Lu$_3$SeS$_2$ (P$\bar{3}$m1, No. 164)
functional: optB88-vdW
E$_{form}$: -1.89 eV atom⁻¹

KSbTe$_2$ (R3m, No. 160)
functional: r²SCAN
E$_{form}$: -0.61 eV atom⁻¹

Ca$_2$InIO$_6$ (R3, No. 146)
functional: HSE
E$_{form}$: -1.53 eV atom⁻¹

SrAgZnSi$_2$ (I$\bar{4}$m2, No. 119)
functional: r²SCAN
E$_{form}$: -0.35 eV atom⁻¹

Pd3PtTe4 (C2/m)
functional: r²SCAN
E$_{form}$: -0.32 eV atom⁻¹

CoPt2Cu (Pmmm)
functional: LDA
E$_{form}$: -0.08 eV atom⁻¹

ScRhPtIn (I-4m2)
functional: LDA
E$_{form}$: -0.92 eV atom⁻¹

ScGaAl2N4 (P-42m)
functional: GGA-PBEsol
E$_{form}$: -1.26 eV atom⁻¹

TiSi$_3$C$_4$ (Cm, No. 8)
functional: r²SCAN+D3(BJ)-ATM
E$_{form}$: -0.26 eV atom⁻¹

Hf$_3$SnO$_8$ (P2, No. 3)
functional: r²SCAN
E$_{form}$: -3.29 eV atom⁻¹

Sr3CaAu4P4 (C2/m)
functional: HSE
E$_{form}$: -0.96 eV atom⁻¹

La$_2$YF$_3$Br$_6$ (C2/m, No. 12)
functional: PET-MAD-S 1.6+D3(BJ) (machine-learned potential)
remark: doubtful: it relaxed to a cell whose proportions differ from the given one's by over 8%
E$_{form}$: -3.07 eV atom⁻¹

KAlTe2 (I4/mcm)
functional: LDA
E$_{form}$: -0.84 eV atom⁻¹

TiNb2CN2 (P-3m1)
functional: r²SCAN
E$_{form}$: -1.26 eV atom⁻¹

VPt (P4/mmm, No. 123)
functional: RPA@r²SCAN
E$_{form}$: -0.62 eV atom⁻¹

TaZrMoP$_3$ (R3, No. 146)
functional: GGA-PBEsol
E$_{form}$: -1.02 eV atom⁻¹

davemaoite (calcium metasilicate) (Pm$\bar{3}$m, No. 221)
functional: r²SCAN
E$_{form}$: -3.08 eV atom⁻¹
observed: CaSiO3 (triclinic, P-1): formation enthalpy -1635 kJ/mol

In$_4$GaAs$_3$Sb$_2$ (R3m, No. 160)
functional: SOGGA
E$_{form}$: -0.06 eV atom⁻¹

Zr$_2$Ir$_3$Al$_2$ (R$\bar{3}$m, No. 166)
functional: optB88-vdW
remark: doubtful: it includes the strain energy of another functional's geometry
E$_{form}$: -0.87 eV atom⁻¹

KLiF$_2$ (C2/m, No. 12)
functional: PET-MAD-S 1.6 (machine-learned potential)
E$_{form}$: -2.98 eV atom⁻¹

copper indium telluride (R3m, No. 160)
functional: MS-B86bl
remark: doubtful: it includes the strain energy of another functional's geometry
E$_{form}$: -0.22 eV atom⁻¹
observed: CuInTe2 (I-42d): formation enthalpy -107.1 kJ/mol

B2 PdCu
functional: LDA
E$_{form}$: -0.11 eV atom⁻¹
observed: formation enthalpy -25.3 kJ/mol

Mg$_7$S$_2$Se$_3$Te$_2$ (R3m, No. 160)
functional: AM05
remark: doubtful: it includes the strain energy of another functional's geometry
E$_{form}$: -1.10 eV atom⁻¹

YCuZn (Cmcm, No. 63)
functional: r²SCAN+SOC
E$_{form}$: -0.33 eV atom⁻¹

Be$_2$ZnHgS$_4$ (P$\bar{4}$2m, No. 111)
functional: r²SCAN
E$_{form}$: -0.85 eV atom⁻¹

Tl$_4$As$_3$Bi (Amm2, No. 38)
functional: GGA-PBEsol
E$_{form}$: 0.20 eV atom⁻¹

Y$_3$Sc$_3$CuSi$_2$ (P$\bar{6}$2m, No. 189)
functional: HSE
remark: doubtful: it includes the strain energy of another functional's geometry
E$_{form}$: -0.50 eV atom⁻¹

PtSb2 (Fm-3m)
functional: BEEF-vdW
E$_{form}$: -0.24 eV atom⁻¹
observed: PtSb2 (Pa-3): formation enthalpy -159.6 kJ/mol (powder, high-temperature direct synthesis calorimetry)

Sr$_2$HfAlO$_6$ (Fm$\bar{3}$m, No. 225)
functional: TM
E$_{form}$: -3.14 eV atom⁻¹

Sn$_2$Pt$_2$S$_2$Te$_5$Se (Cm, No. 8)
functional: HSE
remark: doubtful: it includes the strain energy of another functional's geometry
E$_{form}$: -0.26 eV atom⁻¹

Ca$_2$ThS$_4$ (Cmmm, No. 65)
functional: GGA-PBEsol
E$_{form}$: -2.05 eV atom⁻¹

LaAl3 (Pmmn)
functional: vdW-DF-C09
remark: doubtful: it includes the strain energy of another functional's geometry
E$_{form}$: -0.39 eV atom⁻¹
observed: LaAl3 (P63/mmc): formation enthalpy -0.456 eV/atom (powder, direct calorimetry)